Calculations on tetragonal K₂CuFeF₆ [P4/mmm] with DFT-PBEsol yield a density of states within about 0.2 eV of the Fermi level of 0.355 states/eV per atom, a spin polarisation near the Fermi level of -67.13 % and a largest spin moment on one atom of 3.962 μB.
Calculations on trigonal In₅AlSb₆ [P3m1] with DFT-PBE yield a density of 5.199 g/cm³, a mean distance to the nearest neighbour of 2.826 Å, a lattice constant a of 4.646 Å, a lattice constant c of 22.75 Å and a mean distance from the Sb site to its 4 nearest neighbours of 2.845 Å.
With r2SCAN+rVV10, we obtain for rhombohedral TaGe₂Sb [R3m] (ε_biax = +3% in the (0001) plane, all other strains zero) a density of states within about 0.2 eV of the Fermi level of 0.560 states/eV per atom, a mean Fermi velocity of 3.450 10⁵ m/s, an energy relative to the unstrained cell of 17.66 meV/atom and a mean in-plane stress, positive in tension of 4.170 GPa.
Calculations on ZrSiC2 [P4/mmm] with DFT (r2SCAN) yield a formation energy of 0.19 eV/atom.
With DFT-PBEsol, we obtain for CrNbO4 [Cmmm] a volume of 10.6 Å³/atom.
With DFT-PBE, we obtain for fcc cobalt metal (ε_biax = +0.5% in the (110) plane) a calculated band gap of 0.00 eV. When unstrained Co (A1, Fm-3m) is measured, the band gap is 0 eV (metallic, no gap).
Calculations on VW [Pm-3m] with PW91 (remark: doubtful: it includes the strain energy of another functional's geometry) yield an energy relative to the Cmmm structure of -11.24 meV/atom.
Calculations on tetragonal Sr₃Nb₂SnO₉ [P4/mmm] with DFT-PBE yield a volume of 13.6 Å³/atom.
With MACE-MPA-0+D3(BJ) (machine-learned potential), we obtain for GdScO3 [Pnma] a volume of 12.5 Å³/atom. As measured, it has a volume of 12.47 Å³/atom (diffraction).
Calculations on a 2D slab of yttrium monochloride (YCl) (+2.4% in-plane biaxial strain) with PBEsol+SOC yield a work function of 4.58 eV.
With DFT-PBEsol, we obtain for trigonal TiMoN₂ [P3̄m1] a density of states within about 0.4 eV of the Fermi level of 0.359 states/eV per atom.
With RPBE, we obtain for cubic zinc monoxide (ZnO) [F4̄3m] a volume of 12.7 Å³/atom. In the lab, ZnO (P63mc) shows a volume of 11.90 Å³/atom (293 K, diffraction).
With PET-MAD-S 1.6 (machine-learned potential), we obtain for tetragonal Sr₆GeN₂S [P4/mmm] a lowest optical phonon at the zone centre (negative if imaginary) of -67.18 cm⁻¹.
Calculations on monoclinic ordered CdS₀.₂₅Se₀.₂₅Te₀.₅ [Pm] (ε_biax = +2.4% in the (001) plane, all other strains zero) with Stillinger-Weber (force field) yield an energy relative to the unstrained cell of 12.03 meV/atom and a mean in-plane stress, positive in tension of 2.580 GPa.
With r2SCAN+rVV10, we obtain for tetragonal TiSiS₄ [P4̄m2] a lowest optical phonon at the zone centre (negative if imaginary) of 41.31 cm⁻¹.
With SevenNet-l3i5 (machine-learned potential), we obtain for hexagonal MnRu₃B₂C₂ [P6̄m2] a shear modulus (Hill average) of 26.53 GPa, a Young's modulus (Hill average) of 77.01 GPa, an elastic constant C11 of 284.8 GPa, an elastic constant C12 of 252.2 GPa, an elastic constant C13 of 244.0 GPa and an elastic constant C33 of 334.7 GPa.
Calculations on hexagonal EuCu₉Zn₂ [P6₃/mmc] with PBE+U yield a formation energy of -0.03 eV/atom.
With non-SCC DFTB+LJ (tight binding), we obtain for h-boron nitride [P6₃/mmc] (remark: doubtful) a hole mass (harmonic mean over directions) of 0.951 m_e.
Calculations on SbAuS3 [R3c] (at 0.5 GPa) with DFT-PBE yield a density of states at the Fermi level of 0.449 states/eV per atom.
With DFT-PBEsol, we obtain for HfZrO4 [I-4m2] a formation energy of -3.54 eV/atom.
With DFT-PBE, we obtain for cubic Zn₄WO₇ [F4̄3m] (ε_biax = -2% in the (111) plane) (remark: doubtful: it includes the strain energy of another functional's geometry) an energy relative to the unstrained cell of 28.08 meV/atom.
With DFT (LDA), we obtain for tetragonal ordered In₀.₅Ga₀.₂₅Al₀.₂₅P [P4̄m2] (ε_biax = +0.5% in the (001) plane) an electron effective mass of 0.11 m_e.
Calculations on tetragonal Ba₂TiSnO₆ [P4/mmm] (ε_biax = -2.4% in the (100) plane) with DFT-PBE yield a lattice constant c of 7.975 Å, a density of 6.679 g/cm³, a mean distance to the nearest neighbour of 2.152 Å, a shortest distance from Ti to its first shell of neighbours of 1.920 Å, a longest distance from Ti to its first shell of neighbours of 2.090 Å and a strain normal to the (100) plane of 1.785 %.
With MEAM (force field), we obtain for tetragonal FeCoNi [I4mm] a volume of 11.3 Å³/atom.
With revPBE, we obtain for hexagonal close-packed nickel a density of states within about 0.2 eV of the Fermi level of 2.086 states/eV per atom, a mean Fermi velocity of 1.924 10⁵ m/s, a spin polarisation near the Fermi level of -83.84 % and a largest spin moment on one atom of 0.663 μB. In the lab, Ni (Fm-3m) shows an ordered moment of 0.62 μB (for Ni, neutron scattering).
With DFT-PBE, we obtain for orthorhombic V₂PBr [Amm2] a density of states within about 0.4 eV of the Fermi level of 0.640 states/eV per atom and a largest spin moment on one atom of 1.583 μB.
Calculations on Sn5STe4 [I4/mmm] (+1.5% uniaxial strain along [001]) with DFT-PBE yield a lattice constant a of 4.462 Å, a lattice constant c of 31.97 Å, a density of 5.928 g/cm³, a mean distance to the nearest neighbour of 3.080 Å, a shortest distance from Te to its first shell of neighbours of 3.158 Å and a longest distance from Te to its first shell of neighbours of 3.444 Å.
Calculations on wurtzite magnesium selenide with DFT (r2SCAN) yield a volume of 26.2 Å³/atom.
Calculations on tetragonal PdMg [P4/mmm] with DFT-PBEsol yield a volume of 15.5 Å³/atom. As measured, PdMg (Pm-3m) has a volume of 15.19 Å³/atom (diffraction).
With DFT-PBEsol, we obtain for tetragonal SnSi₂Ge₃ [I4̄m2] a shear modulus (Hill average) of 46.46 GPa, a Young's modulus (Hill average) of 114.2 GPa, an elastic constant C11 of 140.1 GPa, an elastic constant C12 of 22.74 GPa, an elastic constant C13 of 47.23 GPa and an elastic constant C33 of 116.7 GPa.
Calculations on monoclinic Pb₃HfTi₂O₉ [Cm] with PBE0 yield a calculated smallest direct gap of 4.503 eV.
With GFN1-xTB (tight binding), we obtain for orthorhombic ordered AlP₀.₅As₀.₅ [Pmn2₁] (ε_biax = +1.6% in the (001) plane) an energy relative to the unstrained cell of 4.881 meV/atom and a mean in-plane stress, positive in tension of 2.218 GPa.